Br on Te's site in free-standing monolayer GaTe
functional: r²SCAN+rVV10 + spin-orbit coupling
remark: such values missed their lab check
transition level above valence band (+1/0): 1.13 eV
transition level below conduction band (+1/0): 0.58 eV
transition level relative to the vacuum level (+1/0): -4.27 eV
transition level above valence band (0/-1): 1.45 eV
transition level below conduction band (0/-1): 0.26 eV
transition level relative to the vacuum level (0/-1): -3.96 eV

Ta(NH)Cl(a) + H(a) → Ta(NH)(a) + HCl(a) on an ε-TaN(10-11) slab terminated by N atoms
functional: optB88-vdW//rev-vdW-DF2
remark: the same calculation in rev-vdW-DF2 missed its lab check; freeing the products takes more than this barrier; probably too high; only an estimate, as no saddle converged; a reactant or product has no intact minimum
activation barrier from the separately adsorbed reactants: 3.08 eV

gas-phase reaction ZnCl(NEtMe) → ZnCl(NHMe) + C2H4
functional: ωB97M-V//PBE0-D3(BJ)
remark: not checked against measurements
reaction enthalpy at 298 K: 82.7 kJ/mol
Gibbs energy of reaction at 298 K and 1 bar: 33 kJ/mol
Gibbs energy of reaction at 500 K and 1 bar: -2 kJ/mol
Gibbs energy of reaction at 700 K and 1 bar: -37 kJ/mol

tetragonal P42/nmc HfO₂ with Te substituting 3.12% of the cations, zero pressure, one Hf₃₁TeO₆₄ SQS
functional: HSE06 hybrid DFT
remark: the same calculation in r2SCAN+rVV10 missed its lab check; the tetragonal cell is distorted, and is tetragonal only on average; the cell is held, and may deform if free; linear only in small fields; functionals disagree widely
mean static permittivity (at fixed strain): 28.1
lowest principal static permittivity (at fixed strain): 19.1
middle principal static permittivity (at fixed strain): 31.9
highest principal static permittivity (at fixed strain): 33.5

dissociative electron attachment to gas-phase SiH(OH)₃ yielding Si(OH)₃⁻ + H
functional: ωB97M-V//ωB97X-D3(BJ)
remark: not checked against measurements
thermochemical threshold energy at 0 K: 2.71 eV

gas-phase reaction Ni(C2H4)(CO)3 → Ni(CO)3 + C2H4
functional: a collision-limit estimate on r²SCAN-D4//PBE0-D3(BJ)
remark: not checked against measurements
log10 of an upper bound on the high-pressure rate constant in s⁻¹ (200 °C): 8.0
log10 of an upper bound on the high-pressure rate constant in s⁻¹ (300 °C): 9.7
log10 of an upper bound on the high-pressure rate constant in s⁻¹ (400 °C): 10.8

electron-impact ion-pair formation from gas-phase SiF₃Br giving SiF₂Br⁺ and F⁻
functional: CCSD(T)//ωB97X-D3(BJ)
remark: not checked against measurements
thermochemical threshold energy at 0 K: 11.90 eV

h-BN [P63/mmc], S on N's site
functional: r²SCAN+rVV10 with HSE06 band edges
remark: such peaks were too low in GaN; this method missed its lab check on levels
emission peak if radiative (hole capture at charge 0): 3.29 eV

NaCl-type AsSn
functional: r²SCAN + spin-orbit coupling
remark: not checked against measurements; the phonons aren't converged
electron-phonon coupling constant λ: 0.568
transport electron-phonon coupling constant λ_tr: 0.660
logarithmic average phonon energy ω_log: 13.3 meV
lab value: electron–phonon coupling constant = 0.7 (NaCl-type (rock salt), by McMillan's formula, heat capacity with McMillan formula)

GaInO₄Zn [R3m], Co incorporated on the In sublattice (CoIn), ordered structure, neutral charge state
functional: HSE06 hybrid DFT
remark: its small supercell probably lowers the symmetry
distance from Co to O (the 5 nearest O): 1.99 Å
stretching force constant between Co and O (the 5 nearest O): 2.6 eV/Å²
distance from Co to O (the 6th nearest O): 2.00 Å
stretching force constant between Co and O (the 6th nearest O): 2.4 eV/Å²

dissociation of adsorbed AlH₃F into AlH₂F* and H* on Al-terminated RuAl(100)
functional: RPBE//rev-vdW-DF2
remark: this method puts whole depositions too far uphill
reaction energy (each species adsorbed separately): 0.53 eV

transition state of the gas-phase ligand exchange Cu(dmap)2 + AlH3 → CuH(dmap) + AlH2(dmap), doublet path; dmap: 1-dimethylamino-2-propoxide
functional: ωB97X-D3(BJ)
magnitude of the imaginary frequency: 56 cm-1
Cu-Al distance (additional bond between the two reactants): 2.75 Å
Cu-Al Mayer bond order (additional bond between the two reactants): 0.21
total Hirshfeld charge on the first reactant's atoms: 0.28 e
net spin population on the first reactant's atoms: 0.97

CRh₃Y [Pm-3m]
functional: r2SCAN meta-GGA
lattice constant a: 4.151 Å
lab value: a = 4.126 Å (powder)

hydroxylated monoclinic ZrO2(-111), with 4.5 bridging OH per nm², O atom (bonded to Ru; accepting an H bond from O; one of 2 alike) of intact adsorbed RuO4, coverage 0.75 per nm²
functional: PBEsol ΔSCF on r²SCAN+rVV10 geometries
remark: not checked against measurements; a bond of the surface opens; less sure, as electrons probably drifted into a level that the hole pulls down
core-level O 1s binding-energy shift (relative to O bonded to Ru in gaseous RuO4): -3.64 eV

Al₃Sc [Pm-3m], N atoms dispersed at random in the lattice interstices, N_defects/N_sites = 2.9/100
functional: r²SCAN on PBEsol geometries
density of states at the Fermi level: 0.32 states/(eV atom)

gaseous Ru(EtCp), name: (ethylcyclopentadienyl)ruthenium
functional: ωB97M-V//ωB97X-D3(BJ)
remark: not checked against measurements
adiabatic ionization energy: 5.52 eV
vertical electron affinity: 0.33 eV

hydroxylated α-Al2O3(0001), with 15.3 bridging OH per nm², band of the antisymmetric deformation of CH3 bonded to O (mixed with the antisymmetric deformation of CH3 bonded to C; 2 modes per cell) at the reacting site after the step O-H* + Hf(MeCp)2Me(OMe) → O-Hf(MeCp)2(OMe)* + CH4, 1.4 nm² cell
functional: r²SCAN+rVV10
remark: such values missed their lab check in r2SCAN+rVV10; the product may have lower forms
harmonic wavenumber (intensity-weighted mean): 1480 cm-1
harmonic wavenumber with D in place of H: 1064 cm-1

amorphous-phase Ga₂O₃, O atom (bonded to 3 Ga at 1.81 to 2.04 Å), no defects, quench #2
functional: HSE06 on r²SCAN geometries
remark: such values missed their lab check; a learned potential made the glass
quadrupole coupling C_Q of ¹⁷O: 5.18 MHz

amidinate transfer from Al(Me-amd)I* to the Al/Rh-terminated RhAl(110) surface to give AlI* and Me-amd*, Me-amd: N,N'-dimethylacetamidinate
functional: rev-vdW-DF2
remark: this method puts whole depositions too far uphill; a pose with a barely broken bond is lower
reaction energy (each species adsorbed separately): 0.56 eV

bare NiSi(010), in the setting Pnma, whose b is the shortest axis, surface Ni atom (bonded to 4 Si, and to Cl of the adsorbate; 0.1 Å above the adsorbate-free surface's top heavy atom; one of 2 alike) beside reacted MoCl5 (split into Cl4Mo (on Ni and Si) and Cl (on Si)), coverage 0.89 per nm²
functional: PBEsol ΔSCF on r²SCAN+rVV10 geometries
remark: its lab check passed, but had no case like this; the thin slab distorts; the surface is metastable, as it has a lower form; its calibration, in a metal, may not carry over; other products may be lower
core-level Ni 2p3/2 binding energy (from the Fermi level, calibrated to one measured line): 852.75 eV

tetragonal (P42/nmc) Hf0.5Zr0.5O2 with Y on 12.5% of the cation sites and compensating vacancies on 3.12% of the O sites, clamped to the polar phase's (111) plane at +2% biaxial strain, in its own lowest orientation, one quasi-random Hf14Zr14Y4O62 cell
functional: r2SCAN meta-GGA
remark: not checked against measurements; the tetragonal cell is distorted, and is tetragonal only on average
calculated band gap (counting any defect levels): 4.34 eV

Hf₀.₅Zr₀.₅O₂:Al (Pca2₁, 6.25% cation-site substitution, 1.56% of O sites vacant for charge balance), (111) film, ε_xx = ε_yy = -2%, single SQS cell (Hf₁₅Zr₁₅Al₂O₆₃)
functional: r²SCAN+rVV10
remark: the polar phase is strongly distorted
mean Bader charge of Al: 2.59 e
mean Bader charge of Hf: 2.73 e
mean Bader charge of Zr: 2.69 e
mean Bader charge of O: -1.37 e

Mo(110)-(2×1)-O (θ = 1/2, 3-fold hollow sites), C atom (in CH3; bonded to 3 H, and to 3 Mo of the surface) of reacted AlMe2Cl (split into CH3AlCl (on Mo and O) and CH3 (on Mo)), coverage 0.89 × 10¹⁴ cm⁻²
functional: RPBE ΔSCF on r²SCAN+rVV10 geometries
remark: not checked against measurements; other products may be lower
core-level C 1s binding-energy shift (relative to C bonded to 3 H and Al in gaseous AlMe2Cl, after adding the adsorbate-free surface's work function): -1.16 eV

a 3-atom Mo cluster on graphene, lowest form found, unreacted with the surface
functional: r²SCAN+rVV10
remark: this method missed its lab check; the program warned about an electronic state
binding energy per atom against isolated adatoms (positive if bound): 1.74 eV
energy to detach one atom as an isolated adatom: 2.65 eV
energy per atom relative to the bulk metal: 3.96 eV
binding energy per atom against free atoms (positive if bound): 2.02 eV